monoclinic O2RbRu (space group #15), at 1.5 GPa by DFT (r2SCAN) -> magnetic moment 0.25 μB per atom
monoclinic Al6CoTaW (space group #3) by EAM (force field) (remark: without LO-TO splitting) -> highest zone-center phonon 295 cm⁻¹
orthorhombic F6PaRb (space group #67), at 2.5 GPa by r2SCAN+D3(BJ) -> lattice constant a 7.792 Å, lattice constant b 10.09 Å, lattice constant c 6.731 Å, density 5.405 g/cm³, mean distance to the nearest neighbour 2.241 Å, shortest distance from F to its first shell of neighbours 2.105 Å; vs measured: F6PaRb (Cmme): a = 8.048, b = 12.025, c = 5.861 Å (X-ray diffraction, on the paper's own axes)
MgLa2CoC (space group P4/mmm), at 4 GPa by PBEsol+DMFT -> largest lasting moment of a d shell in the paramagnet 0.183 μB, largest instantaneous moment of a d shell 1.512 μB, mass enhancement of the quasiparticles 1.173